With r2SCAN+D3(BJ), we obtain for Sr2GeI6 (R-3m, rhombohedral) (remark: without LO-TO splitting) a maximum zone-center phonon frequency (no LO-TO splitting) of 171 1/cm. With PBEsol0+SOC, we obtain for PtS (P42/mmc) (-1.5% uniaxial strain along [100]) (remark: without LO-TO splitting) a maximum zone-center phonon frequency (no LO-TO splitting) of 496 1/cm. Calculations on Hf2GaAs3 (P-4m2) with PBEsol (remark: without LO-TO splitting) yield a maximum zone-center phonon frequency (no LO-TO splitting) of 223 1/cm. With r2SCAN, we obtain for Mg2Cd2SeS3 (C2, monoclinic) (remark: without LO-TO splitting) a maximum zone-center phonon frequency (no LO-TO splitting) of 347 1/cm. With PBEsol, we obtain for Sc2S2Te (Immm) (remark: without LO-TO splitting) a maximum zone-center phonon frequency (no LO-TO splitting) of 333 1/cm. With r2SCAN, we obtain for Cd3Hg2Zn3S8 (P3m1) (at 1.5 GPa) (remark: without LO-TO splitting) a maximum zone-center phonon frequency (no LO-TO splitting) of 345 1/cm. Calculations on Be2Mg2SSe3 (P3m1, trigonal) with PBEsol (remark: without LO-TO splitting) yield a maximum zone-center phonon frequency (no LO-TO splitting) of 588 1/cm. With PBEsol, we obtain for BeCN2 (I-4m2, tetragonal) (P = 10 GPa) (remark: without LO-TO splitting) a maximum zone-center phonon frequency (no LO-TO splitting) of 2229 1/cm. Calculations on Ga2CaS2Se2 (Cccm, orthorhombic) (using the SrGa2S2Se2 cell parameters) with HSE12 (remark: without LO-TO splitting) yield a maximum zone-center phonon frequency (no LO-TO splitting) of 378 1/cm. Calculations on Ba2OsBiO6 (R-3) (at 6 GPa) with PBEsol (remark: not the ground state; without LO-TO splitting) yield a maximum zone-center phonon frequency (no LO-TO splitting) of 751 1/cm. Calculations on LuGeNO2 (Imma, orthorhombic) with PBEsol (remark: without LO-TO splitting) yield a maximum zone-center phonon frequency (no LO-TO splitting) of 754 1/cm. With r2SCAN+rVV10, we obtain for Ga3BiSeTe5 (Cm) (on the lattice of BiSb3SeTe5) (remark: without LO-TO splitting) a maximum zone-center phonon frequency (no LO-TO splitting) of 222 1/cm. Calculations on W2Ta3 (I4/mmm, tetragonal) with PBEsol (remark: without LO-TO splitting) yield a maximum zone-center phonon frequency (no LO-TO splitting) of 183 1/cm. With BEEF-vdW, we obtain for Hg3SeTe2 (I-4m2, tetragonal) (-0.75% axial strain in the [100] direction) (remark: without LO-TO splitting) a maximum zone-center phonon frequency (no LO-TO splitting) of 133 1/cm. With PBEsol, we obtain for smithsonite (ZnCO3) (R-3c, rhombohedral) (remark: without LO-TO splitting) a maximum zone-center phonon frequency (no LO-TO splitting) of 1402 1/cm. In the lab, it shows a highest zone-centre phonon of 1408 cm⁻¹ (powder, Raman). Calculations on GaRh3CaGe (P-6m2, hexagonal) with PET-OMAD-S (machine-learned potential) (remark: without LO-TO splitting) yield a maximum zone-center phonon frequency (no LO-TO splitting) of 290 1/cm. Calculations on SnGe3C2 (Cm, monoclinic) with PBEsol (remark: without LO-TO splitting) yield a maximum zone-center phonon frequency (no LO-TO splitting) of 1005 1/cm. With LDA, we obtain for SnFBr (C2/m, monoclinic) (P = 4 GPa) (remark: without LO-TO splitting) a maximum zone-center phonon frequency (no LO-TO splitting) of 274 1/cm. Calculations on full-Heusler InNi2Ti with PBEsol (remark: without LO-TO splitting) yield a maximum zone-center phonon frequency (no LO-TO splitting) of 224 1/cm. With PBEsol, we obtain for ScMgNO (P4/mmm, tetragonal) (P = 5 GPa) (remark: without LO-TO splitting) a maximum zone-center phonon frequency (no LO-TO splitting) of 558 1/cm. Calculations on ZnIrBa2O6 (Fm-3m, cubic) (P = 12 GPa) with MACE-MPA-0 (machine-learned potential) (remark: not the ground state; without LO-TO splitting) yield a maximum zone-center phonon frequency (no LO-TO splitting) of 730 1/cm. With r2SCAN, we obtain for AuPtAg10 (Fmmm, orthorhombic) (remark: without LO-TO splitting) a maximum zone-center phonon frequency (no LO-TO splitting) of 167 1/cm. Calculations on Hg3CdS2Te2 (R3m, rhombohedral) with PET-MAD-S 1.6 (machine-learned potential) (remark: without LO-TO splitting) yield a maximum zone-center phonon frequency (no LO-TO splitting) of 265 1/cm. Calculations on ZnPdLa2As2O2 (P-4m2, tetragonal) (-0.8% axial strain in the [100] direction) with PBEsol (remark: without LO-TO splitting) yield a maximum zone-center phonon frequency (no LO-TO splitting) of 425 1/cm.